B1WC gives BeS (P-3m1) (on the lattice of BeSe) a theoretical minimum direct band gap of 5.522 eV. HSE06 gives Sr2AuAs (R-3m) a theoretical minimum direct band gap of 0.903 eV and an orientationally averaged effective hole mass (harmonic average) of 0.277 m_0. r2SCAN predicts that CaSiSeO6 (P312) (with the lattice vectors of CaGeSeO6) has a theoretical minimum direct band gap of 3.502 eV. HSE06 gives K2PtS2 (Immm) a theoretical minimum direct band gap of 3.080 eV. HSE06 predicts that Rb2HfCl6 (P-3m1) has a theoretical minimum direct band gap of 5.429 eV. r2SCAN predicts that Hf2PtNiGe2 (R3m) (with the lattice vectors of Ti2PtNiGe2) has a theoretical minimum direct band gap of 1.514 eV. r2SCAN+D3(BJ)-ATM gives orthorhombic LaYO3 (Pnma) (at 3 GPa) a theoretical minimum direct band gap of 5.035 eV. PBEsol gives RbAuS2 (Pmmm) (on the lattice of KAuS2) a theoretical minimum direct band gap of 0.918 eV. r2SCAN50 predicts that Ga2S2Te (I4_1md) (under biaxial strain of +1.5% in the (110) plane) has a theoretical minimum direct band gap of 5.442 eV. TASK predicts that wolframite-type ScNbO4 (P2/c) has a theoretical minimum direct band gap of 4.478 eV. Experiment gives it a band gap of 4.8 eV (monoclinic wolframite-type, powder, UV-vis diffuse reflectance). DD-RSH-CAM predicts that Ga3Al3Sb5As (P3m1) has a theoretical minimum direct band gap of 0.592 eV. r2SCAN gives Na2Ga2Se3Te (C2) (with the lattice vectors of Ag2Ga2Se3Te) a theoretical minimum direct band gap of 2.556 eV. DD-r2SCANH predicts that CdZn3S4 (R3m) has a theoretical minimum direct band gap of 3.253 eV. As measured, Cd0.25Zn0.75S (alloy, P63mc) has a band gap of 3.2 eV (film, optical absorption). MS0 gives CaTaNO2 (P4mm) a theoretical minimum direct band gap of 2.772 eV. Measurements on CaTaNO2 (alloy, Pnma) find a band gap of 2.44 eV. evGW0@r2SCAN gives TaSbV2O10 (Amm2) a theoretical minimum direct band gap of 3.976 eV. r2SCAN predicts that InGa2AlP4 (P-42m) (under biaxial strain of +0.5% in the (001) plane) has a theoretical minimum direct band gap of 1.710 eV. HSE06 predicts that Lu3Y2GaN6 (P-6m2) has a theoretical minimum direct band gap of 2.157 eV and an orientationally averaged effective hole mass (harmonic average) of 0.332 m_0. LDA gives CsRbV2N4 (F-43m) (-2% strain applied along the [110] axis) a theoretical minimum direct band gap of 0.513 eV. HSE06 gives HP-Bi2O3 (under biaxial strain of -0.8% in the (0001) plane) a theoretical minimum direct band gap of 2.716 eV, a ΔE vs. the undeformed cell of 0.734 meV/atom and a mean biaxial stress (tension positive) of -0.835 GPa. Measurements on unstrained Bi2O3 (β, tetragonal, P-421c) find a band gap of 2.58 eV. HISS+SOC predicts that Cu2HfSTe2 (C2/m) has a theoretical minimum direct band gap of 1.373 eV. vdW-DF2 predicts that anticotunnite Li2O (under biaxial strain of +2.4% in the (001) plane) has a theoretical minimum direct band gap of 5.022 eV. PBEsol+D3 gives MgS (P4_2/mnm) (under biaxial strain of -1% in the (110) plane) a theoretical minimum direct band gap of 3.236 eV. DD-RSH-CAM predicts that NaCd2AlS4 (I-42m) (on the lattice of AgCd2AlS4) has a theoretical minimum direct band gap of 4.150 eV. MVS gives RbKS5 (Cm) (at 4.5 GPa) a theoretical minimum direct band gap of 1.620 eV.